- alpha-Bi2Te3: DFT-LDA average volume per atom 33 Å^3/atom; vs measured: volume = 33.87 Å³/atom (diffraction)
- chalcopyrite GaCuSe2: BLYP elastic constant C33 72.1 GPa, elastic constant C44 36.5 GPa, elastic constant C66 36.5 GPa
- zinc-blende InP in F-43m: GGA-PBEsol formation energy -0.2 eV/atom; vs measured: formation enthalpy = -88.7 kJ/mol, or -0.46 eV/atom (298 K)
- spinel CoCr2O4 in Fd-3m: rev-vdW-DF2 average volume per atom 10 Å^3/atom; vs measured: volume = 10.34 Å³/atom (diffraction)
- FeNbSb half-Heusler: HSE06 hybrid DFT θD 420 K; vs measured: Debye temperature = 375 K (polycrystal, calorimetric, C/T vs T² fit below 11 K)
- 3C-SiC in #216: r²SCAN0 average volume per atom 10 Å^3/atom; vs measured: volume = 10.35 Å³/atom (diffraction)
- CoFe2O4 in Imma: RPBE formation energy -1.1 eV/atom; vs measured: CoFe2O4 (Fd-3m): formation enthalpy = -1087.4 kJ/mol, or -1.61 eV/atom (298 K)
- alpha-Zn3P2 in #137: GGA-PBE average volume per atom 19 Å^3/atom; vs measured: volume = 18.59 Å³/atom (diffraction)
- chalcopyrite ZnGeAs2 in #122: SCAN isotropic modulus of rigidity 43.6 GPa, aggregate Young's modulus 108 GPa, isotropic Poisson's ratio 0.242, elastic constant C11 111 GPa, elastic constant C12 49.5 GPa, elastic constant C13 50.2 GPa
- NaGe3P3 in #26, structure from r2SCAN relaxation: HISS calculated energy gap 2.0 eV; vs measured: optical gap = 2.06 eV (at an unstated temperature, by diffuse reflectance)
- Bi2PbS4 in #62: r2SCAN meta-GGA elastic constant C44 31.4 GPa, elastic constant C66 12.1 GPa
- rock-salt YN: r²SCAN+D4 formation energy -2.0 eV/atom; vs measured: formation enthalpy = -299.2 kJ/mol (cubic, 298 K)
- Zn2CaP2 in #164, structure from r2SCAN relaxation: r²SCAN0 calculated energy gap 2.4 eV
- YTe3 in #63: r²SCAN+D3 formation energy -1.1 eV/atom
- RhGd in #221: AM05 formation energy -0.7 eV/atom; vs measured: formation enthalpy = -144.8 kJ/mol (powder, direct synthesis calorimetry)
- B2 RuSc in #221: MS2 formation energy -0.5 eV/atom; vs measured: formation enthalpy = -89 kJ/mol (powder, direct synthesis calorimetry)
- CdSiP2 in #122: revPBE (remark: without LO-TO splitting) ω_max(Γ) 451 1/cm
- Ni3La4O10 in #64: optB86b-vdW average volume per atom 12 Å^3/atom; vs measured: volume = 12.16 Å³/atom (diffraction)
- AgCs2F4 in #64: r²SCAN+rVV10 spin moment per Ag atom 0.56 μB
- YbNaS2 in #166: HSE06+D3 average volume per atom 21 Å^3/atom; vs measured: volume = 21.68 Å³/atom (293 K, diffraction)
- β-pyrochlore Os2KO6: HSE06+D3 magnetic moment 0.1 Bohr magnetons per atom
- Al14Ca12O33 in #82: SCAN formation energy -3.3 eV/atom; vs measured: Al14Ca12O33 (I-43d): formation enthalpy = -19414 kJ/mol (298 K)
- B2 TiRu in Pm-3m: AM05 formation energy -0.7 eV/atom; vs measured: formation enthalpy = -154 kJ/mol (by calorimetry)
- Cs2SO4 in #62: SCAN (remark: without LO-TO splitting) ω_max(Γ) 1138 1/cm